Benchmark for C9H10ClNO2 (P-1)

Volume. Calculations give 9.5 Å³/atom with r²SCAN+rVV10. Experiment gives 9.97 Å³/atom (120 K, diffraction).